At the HSEsol level, trigonal Cd3Au4Nb2 (space group P-3m1, trigonal) (same cell size and shape as Zr2Au4Cd3) shows a calculated band gap Eg of 0.00 eV. At the TM level, rhombohedral AlCr2YO6 (space group R3, rhombohedral) (ordered R3 structure with 50% unlike-atom pairs) (remark: not the ground state) shows a maximum site-projected spin moment of 2.832 μB. According to r2SCAN meta-GGA, cubic ordered CaTe0.75S0.25 (space group Pm-3m, cubic) has an E_f of -1.97 eV/atom. At the TPSS level, alpha-TiCl3 (space group R-3) shows a maximum site-projected spin moment of 0.836 μB. According to HSE06 hybrid DFT, hexagonal Al3Co2W3 (space group P-62m, hexagonal) ((11-20) in-plane biaxial strain of +2.4%, no out-of-plane cell relaxation) has an electronic DOS in a window of about ±0.2 eV centered on the Fermi energy of 0.407 states/eV per atom, an E_strain of 25.09 meV/atom and a mean in-plane stress σ∥ (positive = tensile) of 11.22 GPa. According to DFT (PBEsol), cubic Cu5Sc (space group F-43m, cubic) has an E_f of -0.17 eV/atom. According to r2SCAN+rVV10, monoclinic PbIn2Cl2Br2 (space group C2/m, monoclinic) has a length of lattice vector a of 15.28 Å, a unit-cell parameter b of 4.269 Å, a c lattice constant of 7.681 Å, a theoretical density of 4.828 g/cm^3, a ⟨dNN⟩ of 2.979 Å and a β (conventional cell) of 113.6 degrees. According to HSEsol, cubic Fe13Ge3 (space group Pm-3m, cubic) (under uniaxial strain of -1.5% in the [110] direction) has an electronic DOS in a window of about ±0.4 eV centered on the Fermi energy of 0.344 states/eV per atom, a spin polarization near EF of -31.98 % and a maximum site-projected spin moment of 3.061 μB. At the r2SCAN+SOC level, tetragonal AlMg3Ba4 (space group P4/mmm, tetragonal) shows an E_f of -0.06 eV/atom. According to rev-vdW-DF2, monoclinic NiK4O4 (space group C2/m, monoclinic) (spin polarization neglected) has an electronic DOS in a window of about ±0.4 eV centered on the Fermi energy of 1.209 states/eV per atom. According to DFT (PBEsol), orthorhombic V3WO8 (space group Cmmm, orthorhombic) (-1% isotropic strain within the (001) plane) has a V/N of 10.0 A^3/atom. At the r2SCAN meta-GGA level, rhombohedral GaZnAsS (space group R3m, rhombohedral) (-0.8% isotropic strain within the (0001) plane) shows a V/N of 21.0 A^3/atom. According to DFT (PBEsol), monoclinic NiPd2Fe (space group P2/m, monoclinic) (under 4 GPa) has a maximum first-shell bond length around palladium of 2.659 Å and a relative volume variation of -1.834 %. At the optB88-vdW level, TiSi3O8 (space group P2/m) (+1.5% biaxial strain in the (001) plane) (remark: doubtful) shows a conduction-band effective mass of 1.13 mₑ. According to OFR2, orthorhombic Au2SiSTe2 (space group Fmm2, orthorhombic) (same cell size and shape as In2SiSTe2) (remark: doubtful) has an electronic DOS in a window of about ±0.2 eV centered on the Fermi energy of 0.468 states/eV per atom. At the DFT (PBEsol) level, orthorhombic Al3Cu2NiZrSc2 (space group Amm2, orthorhombic) (+1.5% isotropic strain within the (100) plane) shows a V/N of 16.1 A^3/atom. According to HSE06 hybrid DFT, cubic ordered ZrRhSb0.25As0.75 (space group P-43m, cubic) (under uniaxial strain of -2.25% in the [001] direction, other dimensions fixed) has a ⟨dNN⟩ of 2.612 Å, a minimum first-shell coordination distance d_min of Sb of 2.657 Å and a maximum first-shell bond length around antimony of 2.657 Å. According to BEEF-vdW, NiAs-type SnIr (space group P6_3/mmc, hexagonal) (+0.75% isotropic strain within the (11-20) plane) has a V/N of 20.3 A^3/atom. Experimentally, unstrained SnIr (P63/mmc) has a volume of 19.05 Å³/atom (diffraction). According to r2SCAN meta-GGA, Ag2MnGaSe4 (space group Ama2) (remark: doubtful: it includes the strain energy of another functional's geometry) has an energy difference ΔE with respect to the I-4 ordered configuration of 13.26 meV/atom. At the rMGGAC level, cubic perovskite NbKO3 (under uniaxial strain of +1% in the [001] direction) shows a median of the energy distribution of optical transitions of 5.647 eV. At the r2SCAN meta-GGA level, tetragonal MgPb3S4 (space group P4/mmm, tetragonal) ((001) in-plane biaxial strain of +3%, no out-of-plane cell relaxation) shows a conduction-band effective mass of 0.19 mₑ. At the LAK level, cubic BiPtMgLi (space group F-43m, cubic) shows an electronic DOS in a window of about ±0.2 eV centered on the Fermi energy of 0.187 states/eV per atom and an average band velocity magnitude at EF of 6.892 10⁵ m/s. According to rVV10, CTe2 (space group P42/mnm) has an E_f of 1.10 eV/atom. According to PET-OMat-S (machine-learned potential), rhombohedral Al4HgCaGe2 (space group R-3m, rhombohedral) has an elastic constant C44 of 24.20 GPa, a Poisson's ratio (Voigt–Reuss–Hill average) of 0.313, a vL (polycrystal) of 4.191 km s⁻¹, a transverse sound velocity vt of the polycrystalline aggregate of 2.186 km s⁻¹ and a Debye temperature from elastic wave velocities of 261.4 K. According to GFN1-xTB (tight binding), B7N4P3 (space group I-4m2) (+3% uniaxial strain along [100]) has a calculated band gap Eg of 1.82 eV. At the r2SCAN meta-GGA level, orthorhombic VTiO4 (space group Pmn2_1, orthorhombic) (same cell size and shape as VWO4) shows a magnetic moment per atom of 0.17 Bohr magnetons per atom. At the optB88-vdW level, trigonal NaGeBiTe3 (space group P3m1, trigonal) shows a directional harmonic mean hole mass ⟨1/mh*⟩⁻¹ of 0.452 mₑ. According to MACE-MPA-0 (machine-learned potential), InAl4PAs4 (space group Imm2) has a V/N of 23.9 A^3/atom. According to HSE06 hybrid DFT, tetragonal CoAgCuCa2O2S2 (space group I-4m2, tetragonal) (remark: doubtful: the run may have ended in a false, metastable or unconverged electronic or spin state) has a magnetic moment per atom of 0.11 Bohr magnetons per atom. At the v2-sregTM level, alpha-MoB2 (space group P6/mmm) (+1% uniaxial strain along [1-100]) shows a calculated band gap Eg of 0.00 eV. When unstrained MoB2 (hexagonal, P6/mmm) is measured, the band gap is 0 eV (metallic, no gap). At the DFT (PBEsol) level, tetragonal SnGa2La5 (space group I4/mcm, tetragonal) shows an E_f of -0.56 eV/atom. According to SevenNet-0+D3(BJ) (machine-learned potential), C5H5NO3 (space group Pnma) (at 1 GPa) has a softest optical mode frequency at q = 0 (negative if unstable) of -44.56 cm-1.